Formula, Space group, Case, Method, V/N [Å³/atom], expt.
SnIn3Ag8, #160, +3% axial strain in the [0001] direction, HSE12, 21, -
MoLa2O6, #121, -, WC, 16, volume = 14.85 Å³/atom (diffraction)